PbGeSn2S2Se2 in P4/mmm, 3 + 3 superlattice / LDA / density 6.462 g/cm^3 / average nearest-neighbor distance ⟨d_NN⟩ 2.783 Å / a-axis lattice constant 4.069 Å / c lattice constant 34.42 Å / mean bond length at the Pb site for 6-fold coordination 2.914 Å / mean bond length at the Ge site for 6-fold coordination 2.836 Å
Ga2TeSe, 2D sheet / HSE06@PBE / theoretical minimum direct band gap 1.927 eV
Hf2Zr2NbVN6 in No. 156, (2,2) superlattice / PBE / DOS within ~0.4 eV of E_F 0.457 states/eV per atom / spin polarisation of the electronic states near the Fermi level 11.36 % / highest spin magnetic moment among all atomic sites 0.364 μB
Cd2ZnHgS2Se2 in No. 156, (3,3) superlattice / PET-OMAD-S (machine-learned potential) / bulk modulus K 58 GPa
SnBiSbS4, sheet, two layers, turned 180°, S over a deeper S / rev-vdW-DF2 / a-axis lattice constant 3.998 Å / average nearest-neighbor distance ⟨d_NN⟩ 2.784 Å / vertical distance between the top and bottom atoms 22.69 Å / centre-to-centre interlayer spacing 12.69 Å
Ge4S2TeSe in Pm, 2 + 2 superlattice / PBEsol / theoretical E_gap 0.28 eV
Y2HfTiC8 in No. 47, (1,1) superlattice / PBEsol / density 7.134 g/cm^3 / average nearest-neighbor distance ⟨d_NN⟩ 1.867 Å / a-axis lattice constant 3.525 Å / cell length b 5.403 Å / c lattice constant 6.113 Å / mean bond length at the Hf site for 12-fold coordination 2.357 Å
TaNbCN in Pmm2, 4 + 4 superlattice / PBE / DOS within ~0.4 eV of E_F 0.528 states/eV per atom
NbMoSe2S2 in No. 156, (4,4) superlattice / PBE+D3(BJ) (remark: doubtful) / DOS within ~0.4 eV of E_F 0.399 states/eV per atom
iron(II) iodide, 2D sheet / LDA / DOS within ~0.2 eV of E_F 1.260 states/eV per atom / spin polarisation of the electronic states near the Fermi level -97.88 % / highest spin magnetic moment among all atomic sites 3.246 μB
rutile titanium dioxide in No. 136 / PET-OMat-S (machine-learned potential) / bulk modulus K 210 GPa [expt.: bulk modulus = 213 GPa (Hill average of measured elastic constants)]
Bi2Se2Te, sheet, two layers, turned 180°, Se over Se / HSE06@PBE / theoretical minimum direct band gap 1.625 eV
α-Ti in P63/mmc / EAM (force field) / volume per atom 17.9 Å3/atom [expt.: volume = 17.66 Å³/atom (diffraction)]
TaS2, sheet, two layers, turned 180°, S over S / LDA / work function 6.19 eV
VSSe, 2D sheet / revPBE (remark: doubtful) / theoretical E_gap 0.00 eV
LaAgO2 in No. 166 / PBE (remark: doubtful) / hole effective mass (harmonic mean over directions) 1.322 mₑ
HfSTe, 2D sheet / LDA / DOS within ~0.2 eV of E_F 0.246 states/eV per atom
NbWRe in No. 67, (2,2) superlattice / LDA (remark: doubtful: it includes the strain energy of another functional's geometry) / formation energy -0.03 eV per atom
Au2Bi2PNCl2 in No. 160, (1,1) superlattice / vdW-DF-cx / DOS within ~0.4 eV of E_F 0.373 states/eV per atom
PtSSe, sheet, two layers, turned 180°, Se over Se / LDA (remark: doubtful) / E_vac − E_VBM 5.80 eV
HfGeSi4C6 in P3m1, 1 + 1 superlattice / SCAN / hole effective mass (harmonic mean over directions) 0.603 mₑ
ScBN2 in P3m1 / PBE (remark: doubtful) / average electron effective mass 0.97 mₑ
TaTiNb2Re4 in No. 11, (2,2) superlattice / r²SCAN / mean bond length at the Ti site for 8-fold coordination 2.732 Å / mean bond length at the Ta site for 8-fold coordination 2.753 Å
ZrTi in No. 164, (2,2) superlattice / PBEsol / volume per atom 19.6 Å3/atom
BiSbSe2Te, 2D sheet, bilayer, 180° twist, Se on top of Te / LDA (remark: doubtful: it includes the strain energy of another functional's geometry) / bilayer binding energy 0.271 J/m2
molybdenum disulfide, 2D sheet, parallel-stacked bilayer with S in the hollow position / LDA (VWN)+SOC / theoretical E_gap 1.11 eV
Li2Mg2BiAs in No. 99, (1,1) superlattice / PBE (remark: doubtful: it includes the strain energy of another functional's geometry) / formation energy -0.50 eV per atom
NbOS, sheet, two layers, turned 180°, O over S / optB86b-vdW (remark: doubtful) / work function 6.14 eV
TiVO4 in No. 30 / PBEsol / theoretical E_gap 0.00 eV
SiGe in No. 51, (2,2) superlattice / PBE / mean bond length at the Ge site for 4-fold coordination 2.450 Å
Ga4SbPAs2 in No. 7, (2,2) superlattice / PET-OMat-S (machine-learned potential) / Hill-averaged shear modulus G_H 37.88 GPa / VRH-averaged elastic modulus E 93.18 GPa
AgPd in Pmmn, 2 + 2 superlattice / PBE / direction-averaged ω_p 5.357 eV / orientation-averaged ρλ product 12.32 10⁻¹⁶ Ω m²